formula & symmetry & functional & remark & result & experiment \\
\hline
Ca$_2$IrCu$_3$Sn$_4$ intermetallic & P$\bar{4}$m2 & r²SCAN & - & unscreened Drude plasma energy 5.06 eV; lowest unscreened intraband plasma energy over electric-field directions 2.83 eV; lowest plasmon energy 13.23 eV; plasmonic FOM (−Re ε/Im ε) at 633 nm 0.83; solar absorptance of an opaque sample 36 %; fraction of daylight transmitted by a 10-nm-thick film 41 % & - \\
calcium rhodium phosphide (CaRh$_2$P$_2$) & P3$_2$21 & r2SCAN shifted to the HSE06 gap & - & refractive index in the long-wavelength limit 5.55; electronic contribution to the dielectric constant 30.8; index of refraction at 589 nm 3.90; optical anisotropy Δn in the long-wavelength limit 0.556; 589 nm birefringence 1.564; direct absorption onset at α = 1 μm⁻¹ 0.70 eV & - \\
La$_7$NiPt$_4$ intermetallic & Cm & r²SCAN & - & electric field gradient (EFG) V$_{zz}$ at nickel nuclei -3.58 ×10²¹ V/m²; η$_Q$(Ni) 0.17; size of the Ni NMR quadrupolar coupling C$_Q$ 14.0 MHz; position of the highest-frequency peak in the nickel NQR spectrum 7.05 MHz & - \\
La$_6$Fr$_2$N$_2$Te$_7$ & C2/m & r2SCAN+rVV10 & - & mean atomic volume 38 Å³ per atom & - \\
SnAg$_3$Se$_2$S$_2$ & C2 & r2SCAN+rVV10 & - & average QTAIM charge of Ag 0.41 e; average QTAIM charge of Sn 1.40 e; average QTAIM charge of Se -0.57 e; average QTAIM charge of S -0.75 e & - \\
KTlBr2 & P4/mmm & r2SCAN+rVV10 & - & bulk-to-shear modulus ratio 2.55; longitudinal elastic wave velocity (v$_l$) 2.53 km s⁻¹; S-wave velocity V$_S$ 1.29 km s⁻¹; mean sound speed 1.44 km s⁻¹; θ$_D$ 131 K; minimum lattice thermal conductivity 0.26 W m⁻¹ K⁻¹ & - \\
cesium rubidium plutonium bromide (Cs$_3$RbPu$_2$Br$_9$) & C2/m & r2SCAN+U & - & DOS at E$_F$ 0.43 per eV per atom & - \\
Y$_4$RhGa$_{12}$ intermetallic & Im$\bar{3}$m & r²SCAN & metallic, and in good metals electrons carry most of the heat & bulk-to-shear modulus ratio 1.53; longitudinal elastic wave velocity (v$_l$) 4.93 km s⁻¹; S-wave velocity V$_S$ 2.92 km s⁻¹; mean sound speed 3.23 km s⁻¹; θ$_D$ 364 K; minimum lattice thermal conductivity 0.86 W m⁻¹ K⁻¹ & - \\
PaFrS3 & No. 221 & r2SCAN+rVV10 shifted to the HSE06 gap & - & refractive index in the long-wavelength limit 2.65; electronic contribution to the dielectric constant 7.05; index of refraction at 589 nm 4.02; direct absorption onset at α = 1 μm⁻¹ 2.08 eV; calculated absorption edge offset above E$_g$ 0.00 eV; direct absorption onset at α = 10 μm⁻¹ 2.13 eV & - \\
potassium uranium hafnium sulfide (K$_2$U$_2$HfS$_6$) & C2/m & r2SCAN+rVV10 & - & size of the Hf NMR quadrupolar coupling C$_Q$ 225 MHz; position of the highest-frequency peak in the hafnium NQR spectrum 45.5 MHz & - \\
sodalite-type Al$_6$Ca$_4$O$_{12}$Te & - & r²SCAN & - & n(Al 3p) per atom summed over filled states 0.7; band center ε_3p − E$_{VBM}$ of occupied Al states -3.90 eV; n(O 2p) per atom summed over filled states 5.3; band center ε_2p − E$_{VBM}$ of occupied O states -3.00 eV; n(Te 5s) per atom summed over filled states 1.8; band center ε_5s − E$_{VBM}$ of occupied Te states -8.57 eV & - \\
lanthanum scandium rhodium arsenide (La$_2$ScRh$_4$As$_3$) & P$\bar{4}$m2 & r²SCAN & - & electric field gradient (EFG) V$_{zz}$ at lanthanum nuclei 4.52 ×10²¹ V/m²; η$_Q$(La) 0.02; size of the La NMR quadrupolar coupling C$_Q$ 22.5 MHz; position of the highest-frequency peak in the lanthanum NQR spectrum 4.83 MHz; electric field gradient (EFG) V$_{zz}$ at scandium nuclei 1.77 ×10²¹ V/m²; η$_Q$(Sc) 0.00 & - \\
zinc manganese oxide (Zn$_3$MnO$_4$) & I$\bar{4}$2m & r2SCAN+U & - & mean atomic volume 12 Å³ per atom & - \\
Ca2PdAg3 & Cm & r²SCAN & - & n(Pd 4d) per atom summed over filled states 9.7; palladium 4d band centre (filled states only, Fermi level at zero) -2.42 eV; n(Ag 4d) per atom summed over filled states 9.9; silver 4d band centre (filled states only, Fermi level at zero) -4.91 eV & - \\
YScIrO6 & P-31c & r²SCAN & - & nearest-neighbour bond length d(Ir–O) 1.93 Å; nearest-neighbour bond length d(Sc–O) 2.09 Å; nearest-neighbour bond length d(Y–O) 2.29 Å & - \\
β-Ti3Au & Pm-3n & r²SCAN & - & mean atomic volume 16 Å³ per atom & volume 16.54 Å³/atom (diffraction) \\